Simulation summary

* (NO)(SO3Cl) [No. 14]: r2SCAN r2SCAN band gap before spin-orbit correction 2.21 eV
* PbAcO2Cl [No. 107]: r2SCAN r2SCAN band gap before spin-orbit correction 3.13 eV
* FePtSb6 [No. 12]: r2SCAN r2SCAN band gap before spin-orbit correction 0.29 eV
* NaCuHfS3 [No. 63]: r2SCAN r2SCAN band gap before spin-orbit correction 0.94 eV [lab value: NaCuHfS3 (Pnma): band gap = 1.5 eV (powder, diffuse reflectance)]
* YNbO2(SeO3)2 [No. 64]: r2SCAN r2SCAN band gap before spin-orbit correction 2.79 eV
* Sr3CaI8 [No. 166]: r2SCAN r2SCAN band gap before spin-orbit correction 3.96 eV
* chromium disilicide [No. 70]: r2SCAN r2SCAN band gap before spin-orbit correction 0.12 eV [lab value: CrSi2 (hexagonal C40, P6222): band gap = 0.4 eV (quoted from earlier experiments)]
* Y(CO3)F [P-62m]: r2SCAN r2SCAN band gap before spin-orbit correction 5.30 eV
* cadmium telluride [No. 136]: r2SCAN r2SCAN band gap before spin-orbit correction 1.35 eV [lab value: CdTe (cubic, F-43m): band gap = 1.44 eV (direct)]
* C14H22N8O12 [P-1]: r2SCAN r2SCAN band gap before spin-orbit correction 2.81 eV
* platinum triiodide [No. 15]: r2SCAN r2SCAN band gap before spin-orbit correction 0.47 eV
* La3BiO4Se3 [Amm2]: r2SCAN r2SCAN band gap before spin-orbit correction 1.73 eV
* C7H9BO3 [No. 14]: r2SCAN r2SCAN band gap before spin-orbit correction 3.85 eV
* antiperovskite Li3OBr [Pm-3m]: r2SCAN r2SCAN band gap before spin-orbit correction 5.17 eV
* C4H5ClN2O4 [P21/c]: r2SCAN r2SCAN band gap before spin-orbit correction 3.39 eV
* RbKAu2F8 [No. 82]: r2SCAN r2SCAN band gap before spin-orbit correction 2.98 eV